Computed values

| Compound | Space group | System | Functional | Computed bandgap energy [eV] | expt. |
|---|---|---|---|---|---|
| In6WO12 | R-3 | +3.6% shear strain between [1-100] and [0001] | r²SCAN | 2.63 | - |
| LaY2In3Se6 | C2/m | ordered, space group C2/m, 56% unlike pairs | HSE06 | 1.45 | - |
| Ge2S3H2 | R-3 | (0001)-plane biaxial strain: +0.75% | GW (G₀W₀@r²SCAN) | 4.59 | - |
| C7H5NO5 | P-1 | (001)-plane biaxial strain: +1.5% | r²SCAN+D3(BJ)-ATM | 2.79 | - |
| La2Co2SiGeP2 | P21/m | ferromagnetic | LDA | 0.00 | - |
| Ti2Cu3 | I4/mmm | +0.5% biaxial strain in the (001) plane | HISS | 0.00 | - |
| AsSeBr | P63mc | - | GW (G₀W₀@LDA) | 1.53 | - |
| Bi2RuFeO6 | Cm | - | r²SCAN | 0.00 | - |
| C8H8N2O2 | C2/c | pressurized to 3 GPa | GW (G₀W₀@PBE) | 3.72 | - |
| LaIrSn2 | Cmcm | on the lattice of LaIrGa2 | HSE06 | 0.00 | - |
| Cr6GaP | Pm-3 | - | GGA-PBEsol | 0.00 | - |
| Ca2NbN3 | C2/c | (010)-plane biaxial strain: -3% | B1WC | 3.17 | - |
| Tl2VSCl5 | I4mm | - | HSE06 | 1.98 | - |
| Sr2Cu2O5 | Pbam | -1.2% uniaxial strain along [100] | r²SCAN+SOC | 0.00 | - |
| TiPdNi2Ge2 | P4mm | - | HSE06 | 0.00 | - |
| Fe3Co4Si2 | P-3m1 | - | EV93 | 0.00 | - |
| Pt2Ni3Al5 | C2/m | (001)-plane biaxial strain: -1.5% | HSE06 | 0.00 | - |
| Ru3CoAl4 | I4/mmm | (110)-plane biaxial strain: +0.5% | r²SCAN | 0.00 | - |
| BeMgGe2As4 | I-42m | - | HSE06 | 0.45 | - |
| WMoSSe3 | Pm | under uniaxial strain of +0.8% in the [010] direction | r²SCAN+D3(BJ) | 0.96 | - |
| K2PdCu2Cl8 | C2/m | - | r²SCAN | 0.66 | - |
| MgCdZnHgS4 | I-4 | - | HSE06 | 2.36 | - |
| Hf3Zr3CoBi2 | P-62m | - | MGGAC | 0.00 | - |
| Fr2NiF6 | Fm-3m | - | HSE06 | 4.45 | - |
| TaW3S5Se3 | Cm | (100)-plane biaxial strain: +1% | r²SCAN+D3(BJ) | 0.00 | - |
| GeSe | P63/mmc | - | HSEsol | 0.00 | GeSe (Pnma): band gap = 1.0 eV (single crystal, optical absorption) |
| Zr6RuIn2 | P-62m | - | HSE06 | 0.00 | - |
| In3Al4P4As3 | R3m | - | vdW-DF-cx | 0.73 | - |
| Sr3Ca3HfO8 | C2/m | under uniaxial strain of -1% in the [001] direction | HSE06 | 5.51 | - |
| CaAuHg3 | I4mm | in the CaAuZn3 lattice | r²SCAN | 0.00 | - |
| VFe2B4 | Immm | - | r²SCAN | 0.00 | - |
| L12 Pd3Sn | Pm-3m | -1% biaxial strain in the (001) plane | HSE06 | 0.00 | - |